DFT results

## Ga3AlO6 [R3]
HSE06@PBE results
calculated band-gap energy: 5.07 eV
experiment: Al0.5Ga1.5O3 (alloy, monoclinic beta, C2/m): band gap = 5.15 eV (film, XPS energy loss onset)

## rutile-type CoF₂, -1.2% (001) biaxial strain
GGA-PBE results
calculated band-gap energy: 0.55 eV

## titanium oxide (TiO₂) [P3₁21]
GW (G0W0 from PBE) results
calculated band-gap energy: 5.64 eV
experiment: TiO2 (phase not stated): band gap = 3.0 eV (298 K)

## GeSb₂SeTe₃, nanosheet
GGA-PBEsol results
remark: doubtful: the k-points may have missed a band edge, or a crossing of bands
calculated band-gap energy: 0.21 eV

## B1 YN
HSE03 results
calculated band-gap energy: 0.88 eV
experiment: band gap = 1.5 eV

## Ge4SSe3 [Pm]
PBE0 results
calculated band-gap energy: 2.26 eV
experiment: GeS0.25Se0.75 (alloy, Pnma): band gap = 1.27 eV (nanostructure, diffuse reflectance)

## tin bismuth niobium oxide (Sn₂BiNbO₆) [Pmm2]
HSE06@PBE results
calculated band-gap energy: 2.55 eV

## ordered Ge₀.₀₆₂₅Si₀.₉₃₇₅ [Amm2]
mBJ results
calculated band-gap energy: 1.22 eV